{"compound": "Ga₂ScB₃N₆", "space_group": "R3", "system": "at 3 GPa", "method": "r²SCANh", "calculated lowest direct band-gap energy E_dir [eV]": 2.401}
{"compound": "Mg₄S₂SeTe", "space_group": "Cmmm", "method": "PET-OMAD-S (machine-learned potential)", "compression modulus [GPa]": 66}
{"compound": "Ba3ZrSn2O9", "space_group": "P4/mmm", "system": "+2.4% biaxial strain in the (001) plane", "method": "PBE", "remark": "doubtful", "total (electronic + ionic) dielectric constant": 51.8}
{"compound": "CoBi₂MnO₆", "space_group": "C2/c", "method": "r2SCAN", "calculated lowest unoccupied minus highest occupied band energy on the Brillouin-zone sampling grid (can exceed the band gap, 0 if smaller than 0.1 eV) [eV]": 0.67}
{"compound": "Heusler FeCo₂Si", "system": "+1% biaxial strain in the (001) plane", "expt.": "unstrained FeCo2Si (L2_1 full Heusler, Fm-3m): ordered moment 2.6 μB (for Fe, 300 K, XMCD at L2)", "method": "PBE", "average Fermi velocity [10⁵ m/s]": 2.916, "highest spin moment of any atom [μB]": 2.845}
{"compound": "LiSbO2", "space_group": "P4mm", "system": "+1.6% uniaxial strain along [110]", "method": "HSE06@PBE", "remark": "doubtful: the step to a band edge, which was taken from another method's bands, may not hold here", "calculated band gap [eV]": 1.79}
{"compound": "Li₈VO₆", "space_group": "R-3", "system": "+2.25% biaxial strain in the (0001) plane", "method": "PW91", "calculated band gap [eV]": 0.00}
{"compound": "GeF2", "space_group": "P212121", "method": "LDA", "remark": "doubtful: it includes the strain energy of another functional's geometry", "relative energy E_rel (reference: Pnma structure) [meV/atom]": -21.61}
{"compound": "ordered InTe₀.₅Se₀.₅", "space_group": "R3m", "method": "PBE0@PBE", "calculated band gap [eV]": 1.04}
{"compound": "ZnSc₂O₄", "space_group": "Fd-3m", "method": "SevenNet-l3i5 (machine-learned potential)", "remark": "without LO-TO splitting", "highest-frequency Γ mode without LO–TO splitting [cm⁻¹]": 582}
{"compound": "BiMnSe3", "space_group": "C2/m", "method": "r²SCAN+rVV10", "calculated band gap [eV]": 0.00}
{"compound": "TiSnSe", "space_group": "P3m1", "method": "PBEsol", "ΔEf [eV/atom]": -0.61}
{"compound": "tetragonal BaTiO3", "space_group": "P4mm", "expt.": "density 5.9 g/cm³ (single crystal, given as specific gravity), a = 3.994, c = 4.038 Å (tetragonal, powder, X-ray diffraction)", "method": "PBE", "mass density [g/cm3]": 5.763, "average distance from each atom to its closest neighbor [Å]": 2.090, "lattice parameter a [Å]": 3.991, "lattice constant c [Å]": 4.218, "shortest Ti nearest-neighbor distance [Å]": 1.812}
{"compound": "Ni₂SiO₄", "space_group": "Fd-3m", "system": "no spin", "method": "LDA (VWN)", "remark": "doubtful: it includes the strain energy of another functional's geometry", "E − E(FM start) [meV per Ni atom]": 514.0}
{"compound": "MnO₂", "space_group": "P4₂nm", "system": "-1% biaxial strain in the (001) plane", "method": "PBE", "average electron effective mass [m_e]": 1.29}
{"compound": "ScLaLuAlO₆", "space_group": "R3", "method": "LDA", "ΔEf [eV/atom]": -3.79}
{"compound": "Ba₂RuTaO₆", "space_group": "Fm-3m", "method": "PBEsol", "magnetization M [μB/atom]": 0.10}
{"compound": "antifluorite Na₂Se", "method": "HSE06@PBE", "calculated band gap [eV]": 2.85}
{"compound": "Hf3ZrO8", "space_group": "P1", "method": "PBE", "reciprocal of the direction-averaged inverse hole effective mass [m_e]": 1.890}
{"compound": "GeO2", "space_group": "Cc", "method": "LDA", "remark": "doubtful", "reciprocal of the direction-averaged inverse hole effective mass [m_e]": 4.973}
{"compound": "cubic CsPbBr₃", "space_group": "Pm-3m", "system": "-0.8% uniaxial strain along [111]", "expt.": "unstrained CsPbBr3 (Pnma): hole mass 0.24 m_e (single crystal, angle-resolved photoelectron spectroscopy)", "method": "PBEsol", "reciprocal of the direction-averaged inverse hole effective mass [m_e]": 0.132, "E_strained − E_unstrained [meV/atom]": 0.097, "σ (uniaxial, tension positive) [GPa]": -0.092}
{"compound": "PdCrO₂", "space_group": "C2/m", "expt.": "PdCrO2 (delafossite, paramagnetic, R-3m): band gap 0 eV (metallic, no gap)", "method": "HSE03", "calculated band gap [eV]": 0.00}
{"compound": "ordered Hg₀.₅Zn₀.₅S", "space_group": "P3m1", "method": "PET-MAD-S 1.6 (machine-learned potential)", "remark": "without LO-TO splitting", "highest-frequency Γ mode without LO–TO splitting [cm⁻¹]": 323}
{"compound": "K₂CaNI", "space_group": "P4/mmm", "method": "PET-MAD-S 1.6 (machine-learned potential)", "c11 [GPa]": 38.76, "c12 [GPa]": 0.30, "c13 [GPa]": 14.26, "c33 [GPa]": 114.9, "c44 [GPa]": 19.60}
{"compound": "SbFeSe₃", "space_group": "R3", "system": "-1.6% uniaxial strain along [11-20]", "method": "SevenNet-0 (machine-learned potential)", "E_strained − E_unstrained [meV/atom]": 0.909, "σ (uniaxial, tension positive) [GPa]": -0.811}
{"compound": "SnPtS₄", "space_group": "P3m1", "method": "PBE+D3(BJ)", "compression modulus [GPa]": 44}
{"compound": "CoPdNi₂Si₈", "space_group": "Cm", "system": "-0.8% biaxial strain in the (010) plane", "method": "MACE-MPA-0 (machine-learned potential)", "mean atomic volume [Å³/atom]": 13.9}
{"compound": "Li₂NiAlO₄", "space_group": "C2/m", "system": "-1.5% biaxial strain in the (001) plane", "method": "PET-OMat-S (machine-learned potential)", "E_strained − E_unstrained [meV/atom]": 3.249, "mean in-plane stress (negative in compression) [GPa]": -4.202}
{"compound": "Pb₂AsVO₆", "space_group": "P4/mmm", "method": "PET-OMat-S (machine-learned potential)", "compression modulus [GPa]": 155}
{"compound": "CdTe", "system": "-3% biaxial strain in the (001) plane, other dimensions held", "method": "r2SCAN", "E_strained − E_unstrained [meV/atom]": 19.60, "mean in-plane stress (negative in compression) [GPa]": -3.022}
{"compound": "TaNiSi", "space_group": "F-43m", "method": "PBEsol", "mean atomic volume [Å³/atom]": 14.7}
{"compound": "YF₃", "space_group": "Fm-3m", "method": "PBE", "reciprocal of the direction-averaged inverse hole effective mass [m_e]": 2.498}